Within HSE, monoclinic Au₂SbS₂ in No. 12 is found to have a theoretical band gap of 1.24 eV.
BaSrZnWO6 in I-4 (no spin) was studied in HSE, where its theoretical band gap equals 4.65 eV. As measured, BaSrZnWO6 (Fm-3m) has a band gap of 3.5 eV (powder, 295 K, diffuse reflectance).
Within HSE, monoclinic CuAuTe₄ in No. 13 is found to have a theoretical band gap of 0.00 eV.
Within r²SCAN, monoclinic SrZn(SeO₃)₂ in No. 14 is found to have a theoretical band gap of 4.88 eV.